hybrid DFT (HSE06) gives indium incorporated on the zinc sublattice (InZn) in orthorhombic perovskite zinc metagermanate (1/8 substitution) a computed widest gap near the Fermi level of 3.370 eV and a computed gap between filled and empty levels of 0.000 eV.

HSE06+D3(BJ) gives indium incorporated on the titanium sublattice (InTi) in TiZr2HfS8 (space group #156) (1/4 substitution) a computed widest gap near the Fermi level of 1.091 eV and a computed gap between filled and empty levels of 0.000 eV.

hybrid DFT (HSE06) gives a neutral tin-on-silicon antisite (SnSi) (site 4 of 5) in SnSi4 (space group #8) (calculated in a cell of 30 atoms) a computed widest gap near the Fermi level of 0.613 eV and a computed gap between filled and empty levels of 0.613 eV.

PBEsol+D3(BJ) predicts that cadmium incorporated on the copper sublattice (CdCu) in 3R beta-CuCNS (6.25% Cd doping) has a computed widest gap near the Fermi level of 1.286 eV and a computed gap between filled and empty levels of 0.289 eV. Measurements on undoped CuCNS (beta, hexagonal (rhombohedral), R3m) find a band gap of 3.6 eV (powder, UV-visible absorption).

DFT (r2SCAN) predicts that thallium incorporated on the tin sublattice (TlSn) in SnPdScLi (space group #216) (1/8 substitution) has a computed widest gap near the Fermi level of 0.459 eV and a computed gap between filled and empty levels of 0.000 eV.

GW (G₀W₀@HSE06) predicts that a neutral missing bromine atom (VBr) in K3OBr (space group #127) (calculated in a cell of 30 atoms) (remark: doubtful) has a computed widest gap near the Fermi level of 1.654 eV.

HISS predicts that CsClF2 (space group #58) has a computed widest gap near the Fermi level of 6.757 eV and a computed gap between filled and empty levels of 6.757 eV.

DFT (r2SCAN) predicts that bromine incorporated on the sulfur sublattice (BrS) (5-fold site) in Y2OS2 (space group #14) (1/16 substitution) has a computed widest gap near the Fermi level of 2.816 eV and a computed gap between filled and empty levels of 0.000 eV.

r²SCAN+D3(BJ)-ATM gives selenium incorporated on the tungsten sublattice (SeW) in zinc tungstate (space group #13) (1/4 substitution) a computed widest gap near the Fermi level of 2.391 eV and a computed gap between filled and empty levels of 2.391 eV.

HSE06+D3(BJ) predicts that neutral interstitial selenium (Se_i) in Al2Se5 (space group #12) (calculated in a cell of 35 atoms) has a computed widest gap near the Fermi level of 1.283 eV and a computed gap between filled and empty levels of 1.283 eV.

hybrid DFT (HSE06) gives phosphorus incorporated on the bismuth sublattice (PBi) in MoBi2O6 (space group #136) (1/8 substitution) a computed widest gap near the Fermi level of 1.841 eV and a computed gap between filled and empty levels of 1.841 eV. Experimentally, undoped MoBi2O6 (Pca21) has a band gap of 2.7 eV (direct, approximate).

GW (G₀W₀@r²SCAN) predicts that Al3Ga4ScN8 (space group #8) has a computed widest gap near the Fermi level of 4.194 eV and a computed gap between filled and empty levels of 4.194 eV.

hybrid DFT (HSE06) gives tin incorporated on the phosphorus sublattice (SnP) in MnZn2PN4 (space group #42) (1/4 substitution) (remark: doubtful) a computed widest gap near the Fermi level of 0.390 eV.

DD-PBE0 predicts that stibnite antimony(III) sulfide (space group #62) has a computed widest gap near the Fermi level of 1.640 eV and a computed gap between filled and empty levels of 1.640 eV. In the lab, it shows a band gap of 1.7 eV (0 K).

GW (G₀W₀@HSE06) gives a neutral S vacancy in NaRhS2 (space group R-3m) (28-atom cell) a computed widest gap near the Fermi level of 2.008 eV and a computed gap between filled and empty levels of 2.008 eV.

hybrid DFT (HSE06) gives ruthenium incorporated on the iridium sublattice (RuIr) in arsenopyrite-type iridium pernitride (1/12 substitution) a computed widest gap near the Fermi level of 0.906 eV and a computed gap between filled and empty levels of 0.000 eV.